Compound  Space group  System  expt.  Theory  Remark  IP [eV]
BeCd3S2Te2  R3m  (11-20) surface, 4.2 Å film  -  HSE12  -  6.54
In4AlP2As3  Cm  (010) surface, 8.4 Å film  -  HSE06 hybrid DFT  -  5.58
post-perovskite SnCaO$_{3}$(110)  -  thickness t = 6.0 Å  SnCaO3 (Pnma): ionisation energy 8.207 eV (film, 17 nm, in situ UPS)  r²SCAN+D3(BJ)-ATM  -  5.31
sigma-Ni$_{2}$P$_{2}$O$_{7}$(010)  -  thickness t = 14.7 Å  -  HSE06 hybrid DFT  not the ground state  8.22
CuBSSe(010)  Cc, No. 9  thickness t = 14.4 Å  -  PBEsol+D3(BJ)  -  5.25
WSrBa$_{2}$O$_{6}$(010)  C2/m, No. 12  thickness t = 12.0 Å  -  r²SCAN+D3(BJ)-ATM  -  5.05
CdInPSe  R3m  (11-20) surface, 10.5 Å film  -  vdW-DF  -  5.52
Zn$_{3}$Hg$_{2}$S$_{5}$(100)  Imm2, No. 44  thickness t = 7.8 Å  -  DFT-LDA  -  5.97
Mo$_{2}$WS$_{6}$  -  $\mathrm{Cr_{W}}$ in a sheet, 1 of 4 replaced  -  HSE06 hybrid DFT  -  6.31
Ca$_{2}$NH(110)  Fd$\bar{3}$m, No. 227  thickness t = 8.8 Å  -  WC  -  2.40
MgS  P42/mnm  (001) surface, 10.2 Å film  -  HSE12  -  7.00
Ag$_{3}$Te(100)  I4/mmm, No. 139  thickness t = 4.3 Å  -  DFT (PBEsol)  -  4.13
BaVRuO6  P312  (11-20) surface, 7.7 Å film  -  HSE12  not the ground state  6.71
rhombohedral CrCl$_{3}$  -  two-dimensional (2D) nanosheet, 1 ML  -  rev-vdW-DF2  -  6.77
InGeI$_{3}$(110)  Cmcm, No. 63  thickness t = 16.5 Å  -  DFT-LDA  -  5.89
InSc$_{2}$N$_{3}$(010)  Pmmn, No. 59  thickness t = 9.1 Å  -  BEEF-vdW  -  4.15